{"compound": "chalcopyrite AgGaSe2", "space_group": "I-42d", "system": "at 2 GPa", "lab value": "AgGaSe2 (I-42d) at ambient pressure: volume = 24.26 Å³/atom (diffraction)", "method": "WC", "volume [Å³ per atom]": 24.0}
{"compound": "Hf3Pt", "space_group": "Pm-3n", "method": "DFT (r2SCAN)", "density of states within about 0.2 eV of the Fermi level [states/eV per atom]": 1.070}
{"compound": "B2ClBr5", "space_group": "Pm", "method": "DFT (LDA)", "remark": "doubtful", "hole mass (harmonic mean over directions) [m_e]": 2.892}
{"compound": "MnAl12", "space_group": "Im-3", "system": "-1.5% biaxial strain parallel to (001)", "method": "MACE-MPA-0 (machine-learned potential)", "energy relative to the unstrained cell [meV/atom]": 3.161, "mean in-plane stress, positive in tension [GPa]": -2.239}
{"compound": "SnGe4C", "space_group": "P3m1", "method": "SCAN", "computed band gap [eV]": 0.00}
{"compound": "TiZnAl", "space_group": "P63/mmc", "system": "uniaxially strained by -2% along [1-100]", "method": "MS1", "remark": "doubtful", "density of states within about 0.2 eV of the Fermi level [states/eV per atom]": 0.481}
{"compound": "Ir2Ni2GeSi", "space_group": "P4mm", "method": "DFT (r2SCAN)", "volume [Å³ per atom]": 12.7}
{"compound": "RhGa2Al6", "space_group": "P-62m", "method": "DFT (r2SCAN)", "density [g/cm³]": 4.597, "mean distance to the nearest neighbour [Å]": 2.555, "lattice constant a [Å]": 6.910, "lattice constant c [Å]": 3.531, "mean distance from the Rh site to its 9 nearest neighbours [Å]": 2.540}
{"compound": "Ca2CuInO3S", "space_group": "P4/nmm", "system": "lattice fixed to that of Sr2CuInO3S", "method": "hybrid DFT (HSE06)", "onset of strong absorption (10 per μm) [eV]": 3.889, "reflectance at 589 nm [%]": 14.18, "refractive index at 589 nm": 2.202, "extinction coefficient at 589 nm": 0.103, "refractive index at 193 nm": 2.343, "extinction coefficient at 193 nm": 0.778}
{"compound": "FeNiAl2", "space_group": "P4/mmm", "method": "SevenNet-0 (machine-learned potential)", "elastic constant C44 [GPa]": 104.7, "Poisson's ratio (Hill average)": 0.348, "longitudinal speed of sound in a polycrystal [km/s]": 7.343, "transverse speed of sound in a polycrystal [km/s]": 3.546, "elastic Debye temperature [K]": 520.4}
{"compound": "Sc5Co", "space_group": "C2/m", "system": "+0.5% biaxial strain parallel to (001)", "method": "DFT-PBEsol", "computed band gap [eV]": 0.00}
{"compound": "FeCo2Ni9", "space_group": "P4/mmm", "system": "at 4 GPa", "method": "PBEsol+DMFT", "largest lasting moment of a d shell in the paramagnet [μB]": 2.449, "largest instantaneous moment of a d shell [μB]": 2.696}